Ni21B6Sb2 (Fm-3m): theory against experiment

### Lattice constant a
| source | value | notes |
|---|---|---|
| experiment | 10.598 Å | Cr23C6 type (tau) |
| experiment | 10.585 Å | Cr23C6 type (tau) |
| GGA-PBE | 10.57 Å | calculated |

### Volume
| source | value | notes |
|---|---|---|
| experiment | 10.22 Å³/atom | diffraction |
| r²SCAN | 9.96 Å³/atom | calculated |
| GGA-PBE | 10.18 Å³/atom | calculated |